Simulation summary

## Y2Ni6SiB (R-3m, #166)
r2SCAN meta-GGA results
mean atomic volume: 14 Å^3/atom

## BaSrAg (C2/m)
r2SCAN meta-GGA results
mean atomic volume: 41 Å^3/atom

## SrPd5P2 (Immm)
r2SCAN meta-GGA results
mean atomic volume: 17 Å^3/atom

## Sr2Pd3Ga4Si (P-4m2, #115)
r2SCAN meta-GGA results
mean atomic volume: 20 Å^3/atom

## Ni2TiGa (P6_3/mmc, #194)
r2SCAN meta-GGA results
mean atomic volume: 13 Å^3/atom
lab value: Ni2TiGa (Fm-3m): volume 12.71 Å³/atom (diffraction)

## La8Ir5Pd (I-4)
r2SCAN meta-GGA results
mean atomic volume: 26 Å^3/atom

## MgNb2Pt9 (P4/mmm)
r2SCAN meta-GGA results
mean atomic volume: 16 Å^3/atom

## Sc5Co4Si10 (P4/mbm, #127)
r2SCAN meta-GGA results
mean atomic volume: 15 Å^3/atom
lab value: volume 14.94 Å³/atom (diffraction)

## CsAcNb2O7 (P4/mmm, #123)
r2SCAN meta-GGA results
mean atomic volume: 16 Å^3/atom

## NaSrTbCl6 (P-31c, #163)
r²SCAN+rVV10 results
mean atomic volume: 28 Å^3/atom

## Cd(NO3)(OH)·H2O (Pbca, #61)
r²SCAN+rVV10 results
mean atomic volume: 10 Å^3/atom
lab value: volume 10.44 Å³/atom (diffraction)

## Rb2MgVF6 (Fm-3m, #225)
r²SCAN+U results
mean atomic volume: 14 Å^3/atom

## Ni(H3PO4)2(H2PO4)2 (P-1, #2)
r²SCAN+U+rVV10 results
mean atomic volume: 9 Å^3/atom

## BaCa2PbCl8 (P2/m, #10)
r²SCAN+rVV10 results
mean atomic volume: 31 Å^3/atom

## CaMnO2 (P2_1/m, #11)
r²SCAN+U results
mean atomic volume: 12 Å^3/atom

## Cs2AlBSe4 (C2)
r²SCAN+rVV10 results
mean atomic volume: 31 Å^3/atom

## Rh4SiAs3 (Pm, #6)
r2SCAN meta-GGA results
mean atomic volume: 15 Å^3/atom

## K2SrCu2Cl6 (C2/m, #12)
r²SCAN+rVV10 results
mean atomic volume: 27 Å^3/atom

## KLu5Se8 (C2/m, #12)
r²SCAN+rVV10 results
mean atomic volume: 28 Å^3/atom

## La9In3O2 (P-3m1, #164)
r2SCAN meta-GGA results
mean atomic volume: 29 Å^3/atom

## Rb2BaP2O6 (C2/m)
r2SCAN meta-GGA results
mean atomic volume: 18 Å^3/atom

## Hf2Pt9Ge (P4/mmm, #123)
r2SCAN meta-GGA results
mean atomic volume: 16 Å^3/atom

## Sc6MnRh5 (Immm, #71)
r2SCAN meta-GGA results
mean atomic volume: 17 Å^3/atom

## LiHgSnI3 (P2_1/m, #11)
r²SCAN+rVV10 results
mean atomic volume: 38 Å^3/atom